Simulation summary

Calculations on MgSiN₂ in Pmc2₁ with r²SCANh yield a theoretical minimum direct band gap of 4.71 eV, a ρ of 3.18 g/cm³ and an energy relative to competing phases of 74 meV atom⁻¹. When MgSiN2 (Pna21) is measured, the smallest direct gap is 6.35 eV (film, optical transmittance) and the density is 3140 kg/m³, or 3.14 g/cm³ (ceramic, 300 K).
With r²SCAN+U, we obtain for CoBaSiO₄ in P6₃ a theoretical minimum direct band gap of 3.27 eV.
With r²SCAN+rVV10, we obtain for ZrMgI₄ in P3m1 an average volume per atom of 32.3 A^3/atom.
With r²SCAN+rVV10, we obtain for ZnNaP in P4/nmm a ρ of 3.60 g/cm³, an energy relative to competing phases of 13 meV atom⁻¹ and a cohesive energy of 2.64 eV atom⁻¹.
Calculations on ScSmP₂ in R3̄m with r2SCAN meta-GGA yield an average volume per atom of 21.6 A^3/atom.
With r²SCAN+rVV10, we obtain for HfHgF₆ in P6̄ a ρ of 8.04 g/cm³, an energy relative to competing phases of 36 meV atom⁻¹ and a cohesive energy of 4.75 eV atom⁻¹.
With r²SCAN+rVV10, we obtain for C₃H₄SeS in P1̄ a magnetization M of 0.00 μB/atom.
Calculations on TlScGd in P6₃/mmc with r2SCAN meta-GGA yield a magnetization M of 2.68 μB/atom.
With r2SCAN meta-GGA, we obtain for Sn₇Ni₂La₃ in Cmmm a ρ of 7.62 g/cm³, an energy relative to competing phases of -12 meV atom⁻¹, a cohesive energy of 4.32 eV atom⁻¹ and a DOS at the Fermi level of 0.34 per eV per atom.
Calculations on BiTlRb₂S₃ in P1̄ with r²SCAN+rVV10 yield an average volume per atom of 32.3 A^3/atom.
With r2SCAN meta-GGA, we obtain for NbLiO₃ in C2/m a ρ of 4.00 g/cm³, an energy relative to competing phases of 75 meV atom⁻¹ and a cohesive energy of 6.03 eV atom⁻¹. Measurements on NbLiO3 (trigonal 3m, R3c) find a density of 4.64 g/cm³ (single crystal).
With r2SCAN meta-GGA, we obtain for Cu2CdO2 in I41/amd a ρ of 7.01 g/cm³ and a cohesive energy of 3.62 eV atom⁻¹.
Calculations on FeNiLiF₆ in Cm with DFT (PBE) yield a maximum atomic magnetic moment μ_max of 3.86 μB, a spontaneous magnetization of 0.34 T and a FM stabilisation energy against the most favourable competing order of -53 meV per magnetic atom.
With DFT (PBE), we obtain for Al₂Ce₃Si₄ in Amm2 a theoretical bandgap energy of 0.00 eV.
With DFT (PBE), we obtain for YBaAgSe₃ in Cmcm a ρ of 5.75 g/cm³, an energy relative to competing phases of -23 meV atom⁻¹ and a cohesive energy of 4.31 eV atom⁻¹.
With r²SCAN+U, we obtain for CaFeO(AsO4) in C2/c a formation enthalpy of -2.15 eV atom⁻¹.
Calculations on WMnNaCl₆ in P312 with r²SCAN+U yield a formation enthalpy of -1.49 eV atom⁻¹.
With DFT (PBE), we obtain for CrMnNaF₆ in P4₂nm an average volume per atom of 13.1 A^3/atom. When CrMnNaF6 (P321) is measured, the volume is 12.98 Å³/atom (diffraction).
With HSE06 hybrid DFT, we obtain for NaI in F4̄3m an average volume per atom of 45.4 A^3/atom. In the lab, NaI (Fm-3m) shows a volume of 33.90 Å³/atom (diffraction).
With r²SCAN+U, we obtain for Co₄K₃O₈ in P4mm a ρ of 3.52 g/cm³ and a DOS at the Fermi level of 0.25 per eV per atom.
Calculations on ScTlS₂ in R3m with HSE06 hybrid DFT yield a theoretical bandgap energy of 1.33 eV. Experiment gives ScTlS2 (P63/mmc) a band gap of 1.51 eV (optical).
Calculations on IrHf₂Ge in Cmc2₁ with r2SCAN meta-GGA yield a magnetization M of 0.00 μB/atom.
Calculations on Al₄ScCu₃O₁₂ in Im3̄ with r2SCAN meta-GGA yield a ρ of 5.06 g/cm³, an energy relative to competing phases of 31 meV atom⁻¹ and a cohesive energy of 5.55 eV atom⁻¹.
With HSE06 hybrid DFT, we obtain for ordered LiSr₀.₅Ca₀.₅F₃ in R3 a theoretical bandgap energy of 9.43 eV.